Simulation summary

[DFT-LDA] Ba2Cd2Au4ZnCu (C222) (remark: doubtful: it includes the strain energy of another functional's geometry): E_f = -0.38 eV per atom
[r²SCAN+rVV10] cubic perovskite SrFeO3 (Pm-3m): net spin moment = 0.78 μ_B/atom [experiment: saturation moment per atom 0.7 μB (in a saturating field, 4 K, pulsed-field magnetization along [111])]
[EAM (force field)] Fe2Co3Ni (P4mm): C44 = 104.1 GPa, ν_H = 0.347, polycrystalline longitudinal sound velocity = 5.077 km s⁻¹, polycrystalline transverse sound velocity = 2.460 km s⁻¹, Debye temperature (elastic) = 367.1 K
[MACE-MPA-0 (machine-learned potential)] CuAu-ordered CuInS2: V/N = 22.0 Å^3/atom [experiment: CuInS2 (I-42d): volume 21.04 Å³/atom (diffraction)]
[r2SCAN meta-GGA] Pt5In (P-62m), -0.8% biaxial strain in the (0001) plane: unit-cell edge length a = 4.838 angstrom, cell parameter along the c axis = 4.699 angstrom, density ρ = 19.00 g cm⁻³, ⟨d_NN⟩ = 2.772 angstrom, shortest center-to-vertex distance in the Pt coordination polyhedron = 2.750 angstrom, maximum first-shell bond length around platinum = 2.882 angstrom
[DFT (PBEsol)] BaPtAu4 (Cmmm): V/N = 20.8 Å^3/atom
[MACE-MPA-0 (machine-learned potential)] Ba2AuP (Fm-3m): V/N = 31.4 Å^3/atom
[HSEsol] TiGe2 (I4/mmm): density of states N(E) averaged over approximately E_F ± 0.2 eV = 0.695 states/eV per atom, average band velocity magnitude at E_F = 5.374 10⁵ m/s
[N12] PbCd2Se3 (Imm2) (remark: doubtful: it includes the strain energy of another functional's geometry): E_f = -0.43 eV per atom
[DFT-LDA] TiMoN (P31m): density of states N(E) averaged over approximately E_F ± 0.2 eV = 0.492 states/eV per atom
[DFT-LDA] Ag2Cu2BiSb (P-4m2): density of states N(E) averaged over approximately E_F ± 0.4 eV = 0.348 states/eV per atom, frequency of the highest optical mode at Γ in the computed cell = 204.9 1/cm
[HSE06 hybrid DFT] ZnAl2Se4 (I-42m), -2% biaxial strain in the (110) plane: theoretical bandgap = 2.90 eV [experiment: ZnAl2Se4 (I-4): band gap 3.52 eV (at 13 K, by optical spectroscopy, on a single crystal)]